DFT results

HISS run on tetragonal BaZn2As2 finished: calculated energy gap = 0.5 eV; vs experimental value: band gap = 0.23 eV (tetragonal ThCr2Si2-type (beta), ceramic, four-probe dc conductivity)
hybrid DFT (HSE06) run on Sr2AgAuO4 (C2/m), -0.5% biaxial strain in the (100) plane finished: calculated minimum vertical band gap = 1.864 eV, strain energy = 0.349 meV/atom, avg. in-plane stress (+ = tension) = -0.693 GPa
PET-OMat-S (machine-learned potential) run on orthorhombic La2AuNi2 (Immm, No. 71) finished: ΔEf = -0.5 eV atom⁻¹
DFT (LDA) run on tetragonal CaZn2SnSi (I-4m2, No. 119) finished: average DOS within approximately ±0.2 eV of the Fermi level = 0.162 states/eV per atom